| Compound | Space group | Case | Functional | Remark | Result | expt. |
|---|---|---|---|---|---|---|
| Cs3Mn2NiF9 | R-3m | - | r2SCAN | - | highest spin magnetic moment among all atomic sites 4.600 μ_B | - |
| MgCoO2 | Pmmm | on the lattice of CdCoO2 | MS2 | - | highest spin magnetic moment among all atomic sites 2.654 μ_B | - |
| trigonal Li2MnO2 | P-3m1 | uniaxially strained by +1.5% along [0001] | PBEsol | - | highest spin magnetic moment among all atomic sites 4.419 μ_B; elastic strain energy 0.737 meV/atom; axial stress under uniaxial loading (tensile positive) 2.066 GPa | - |
| TiVO4 | P21/m | -4.5% biaxial strain in the (100) plane | PBE | - | highest spin magnetic moment among all atomic sites 0.935 μ_B | - |
| MoReTe4 | P-6m2 | - | LDA | doubtful | highest spin magnetic moment among all atomic sites 0.000 μ_B | - |
| ScNiBi | F-43m | on the lattice of ScNiSb | WC | - | highest spin magnetic moment among all atomic sites 0.000 μ_B; Poisson's ratio (Voigt–Reuss–Hill average) 0.277; longitudinal sound speed in the polycrystalline material 4.943 km/s; aggregate shear-wave velocity V_S 2.745 km/s; Debye temperature (elastic) 345.4 K | - |
| LiCoSbO4 | Imma | - | PBE+U | - | highest spin magnetic moment among all atomic sites 2.710 μ_B | - |
| hexagonal FLi8O5V | P63 | - | PBE+U | - | highest spin magnetic moment among all atomic sites 1.850 μ_B | - |
| rhombohedral Li2MnNb3O8 | R3m | - | HSE06 | - | highest spin magnetic moment among all atomic sites 4.362 μ_B | - |
| Mn3FeSn2O8 | C2/m | - | r2SCAN | - | highest spin magnetic moment among all atomic sites 4.500 μ_B | - |
| rhombohedral F3LiV | R-3 | -4.5% biaxial strain parallel to (0001), zero out-of-plane strain | WC | - | highest spin magnetic moment among all atomic sites 1.985 μ_B | - |
| GdTc4Al8 | I4/mmm | - | PBE+U | - | highest spin magnetic moment among all atomic sites 6.920 μ_B | - |
| orthorhombic LiMnO4Rh | Imma | +2% [100] uniaxial strain, lateral dimensions fixed | PBE+U | - | highest spin magnetic moment among all atomic sites 3.085 μ_B | - |
| tetragonal rutile O2V | - | - | PBE | doubtful | highest spin magnetic moment among all atomic sites 0.833 μ_B | - |
| tetragonal B2Co5Mn2Rh | P4/mbm | - | PBE | - | highest spin magnetic moment among all atomic sites 3.380 μ_B | - |
| monoclinic Cl2CuFV | C2/m | under 3 GPa | optB88-vdW+U | - | highest spin magnetic moment among all atomic sites 2.651 μ_B | - |
| rhombohedral BaFe2O6Zr | R3 | - | PBEsol | - | highest spin magnetic moment among all atomic sites 3.642 μ_B | - |
| MnP-type FeAs | Pnma | -0.75% biaxial strain in the (100) plane | LAK | - | highest spin magnetic moment among all atomic sites 1.883 μ_B | unstrained FeAs (MnP type, Pnma): ordered moment = 0.5 μB (for Fe, double helix magnetic order) |
| trigonal AgCrF6Pt | P31c | - | r2SCAN | - | highest spin magnetic moment among all atomic sites 2.900 μ_B | - |
| ilmenite-type MnO3Sn | - | - | PBE+U | - | highest spin magnetic moment among all atomic sites 4.640 μ_B | - |
| monoclinic F2LiOV | C2/c | - | PBE+U | - | highest spin magnetic moment among all atomic sites 1.900 μ_B | - |
| tetragonal Cr4LuSi8 | I4/mmm | - | PBE | - | highest spin magnetic moment among all atomic sites 0.000 μ_B | - |
| hexagonal BiMn | P63/mmc | under 6 GPa | PBEsol | - | highest spin magnetic moment among all atomic sites 3.080 μ_B | BiMn (P63/mmc) at ambient pressure: ordered moment = 4.18 μB (for Mn, 10 K, neutron powder diffraction) |
| trigonal F6FeLiPb | P-31c | - | r2SCAN | - | highest spin magnetic moment among all atomic sites 4.280 μ_B | - |
| V4AlSe8 | F-43m | - | HSE06 | - | highest spin magnetic moment among all atomic sites 1.547 μ_B | - |
| rhombohedral BiFeO3 | R3c | +1.5% biaxial strain in the (0001) plane, other dimensions held | PBE+U | - | highest spin magnetic moment among all atomic sites 4.136 μ_B | unstrained BiFeO3 (rhombohedrally distorted perovskite, R3c): ordered moment = 4.11 μB (single crystal, for Fe) |
| rhombohedral Cr2Se3 | R-3 | - | r2SCAN | - | highest spin magnetic moment among all atomic sites 3.237 μ_B | ordered moment = 2.6 μB (for Cr, 6.5 K, quoted from the magnetic structure study of Adachi et al.) |
| NiAs-type MnSe | - | +3% biaxial strain parallel to (0001), zero out-of-plane strain | r2SCAN | - | highest spin magnetic moment among all atomic sites 4.342 μ_B | - |
| BeCe2As2Te | P-6m2 | at 3 GPa | PBEsol | - | highest spin magnetic moment among all atomic sites 0.811 μ_B | - |
| hexagonal As4GdNi6 | P-6m2 | - | PBE+U | - | highest spin magnetic moment among all atomic sites 6.890 μ_B | - |
| monoclinic Ag2Fe3Na4O6 | C2/c | - | r2SCAN | - | highest spin magnetic moment among all atomic sites 3.580 μ_B | - |
| Mn2SeTe | P2/m | +1.5% uniaxial strain along [001] | PBEsol | - | highest spin magnetic moment among all atomic sites 4.256 μ_B | - |